Computed values

Task: estimate the r2SCAN meta-GGA result for La<sub>3</sub>SSe<sub>2</sub> (#71).
Answer: density of electronic states g(E) within roughly 0.2 eV on either side of the Fermi level 0.583 states/eV per atom

Task: estimate the SevenNet-0 (machine-learned potential) result for Hf2CoGe (P21/m) (remark: doubtful: it relaxed to a cell whose proportions differ from the given one's by over 8%; without LO-TO splitting).
Answer: highest-frequency Γ mode without LO–TO splitting 226 1/cm

Q: What does PBEsol+D3(BJ) give for ordered CuGa<sub>0.5</sub>Al<sub>0.5</sub>Se<sub>2</sub> (#39) (remark: doubtful: it includes the strain energy of another functional's geometry)?
A: The energy relative to the ordered I-42m structure is 26.20 meV/atom.

Task: estimate the HSE06 hybrid DFT result for TiV<sub>4</sub>Mo intermetallic (#65).
Answer: bulk modulus K 195 GPa

Q: What does r²SCAN-L give for Pd<sub>7</sub>PbSb<sub>2</sub> (palladium lead antimonide) (#69)?
A: The heat of formation is -0.33 eV per atom.

Task: estimate the r2SCAN meta-GGA result for Cd<sub>3</sub>GeO (#221) (lattice fixed to that of Ca<sub>3</sub>GeO).
Answer: nearest-neighbor distance averaged over all atoms 2.547 angstrom and average of the 2 shortest interatomic distances from the Cd site 2.352 angstrom

Q: What does MS-PBEl give for ordered Cd<sub>0.6</sub>Zn<sub>0.4</sub>Te (#8) (+1.6% isotropic strain within the (100) plane)?
A: The calculated direct band gap is 0.919 eV.
In the lab, Cd0.6Zn0.4Te (alloy, F-43m) shows a band gap of 1.84 eV (film, 4.5 K, exciton photoluminescence plus binding energy).

Task: estimate the r2SCAN meta-GGA result for Be<sub>4</sub>CdS<sub>2</sub>Se<sub>3</sub> (#119).
Answer: volume 18.0 A^3/atom

Q: What does GW (G₀W₀@PBE) give for RbPbP (rubidium lead phosphide) (#186) (remark: doubtful: the step to a band edge, which was taken from another method's bands, may not hold here)?
A: The calculated E<sub>gap</sub> is 0.58 eV.

Q: What does r2SCAN meta-GGA give for ordered Mg<sub>0.25</sub>Cd<sub>0.25</sub>Hg<sub>0.5</sub>S (#160)?
A: The heat of formation is -0.70 eV per atom.

Q: What does DFT-LDA give for trigonal W2V2SSe7 (P3m1)?
A: The calculated E<sub>gap</sub> is 0.00 eV.

Task: estimate the TASK result for Ti2Pt3 (Cmcm) (+2.4% uniaxial strain along [001], other dimensions held).
Answer: density of electronic states g(E) within roughly 0.2 eV on either side of the Fermi level 0.544 states/eV per atom

Task: estimate the r2SCAN meta-GGA result for ordered Sr<sub>2</sub>Cu<sub>2</sub>Te<sub>0.5</sub>S<sub>0.5</sub>Se<sub>2</sub> (#2).
Answer: heat of formation -1.29 eV per atom

Q: What does DFT (PBEsol) give for IGZO (#160) (remark: doubtful)?
A: The ε<sub>∞</sub> (isotropic average) is 4.589 and the n<sub>∞</sub> (orientational average) is 2.142.
Experimentally, InGaZnO4 (phase not stated) has an electronic permittivity of 3.6.

Q: What does r²SCAN0 give for C<sub>6</sub>H<sub>16</sub>CoN<sub>10</sub>O<sub>8</sub> (#2) (+2.4% isotropic strain within the (001) plane)?
A: The calculated E<sub>gap</sub> is 6.38 eV.

Task: estimate the r²SCAN-L result for Ti<sub>3</sub>RuZn<sub>2</sub> intermetallic (#123).
Answer: density of electronic states g(E) within roughly 0.4 eV on either side of the Fermi level 0.620 states/eV per atom

Task: estimate the DFT (PBEsol) result for Cs<sub>2</sub>SrZn<sub>2</sub>S<sub>4</sub> (cesium strontium zinc sulfide) (#12) (remark: without LO-TO splitting).
Answer: highest-frequency Γ mode without LO–TO splitting 315 1/cm

Q: What does HSE06 hybrid DFT give for ClHOSr (#186) (ε<sub>biax</sub> = +2.25% in the (11-20) plane, all other strains zero)?
A: The calculated direct band gap is 6.366 eV, the hole effective mass m<sub>h</sub>* harmonically averaged over directions is 1.922 mₑ, the strain-induced change in total energy is 4.068 meV/atom and the average in-plane stress (σ<sub>xx</sub> + σ<sub>yy</sub>)/2 (tensile > 0) is 1.649 GPa.

Q: What does r2SCAN meta-GGA give for PbCd<sub>2</sub>SnTe<sub>4</sub> (lead cadmium tin telluride) (#47)?
A: The volume is 30.7 A^3/atom.

Q: What does HSE06 hybrid DFT give for Ba4As2S (Fd-3m) (on the lattice of Ba4P2S)?
A: The calculated E<sub>gap</sub> is 1.53 eV.

Task: estimate the HSE06 hybrid DFT result for HfNbN (hafnium niobium nitride) (#129).
Answer: bulk modulus K 226 GPa

Task: estimate the r2SCAN meta-GGA result for MgMn<sub>2</sub>Hg<sub>2</sub>Te<sub>5</sub> (magnesium manganese mercury telluride) (#8).
Answer: average of the 4 shortest interatomic distances from the Mn site 2.747 angstrom

Task: estimate the GW (G₀W₀@PBEsol) result for cubic BTO (#221).
Answer: calculated E<sub>gap</sub> 3.14 eV
In the lab, it shows a band gap of 3.41 eV (thermal gap from high-temperature equilibrium conductivity (above 600 C), conductivity minimum vs PO2).

Task: estimate the DFT (PBEsol) result for SrMn2Te3 (P-3m1) (remark: not the ground state).
Answer: magnetic moment per atom 1.60 Bohr magnetons per atom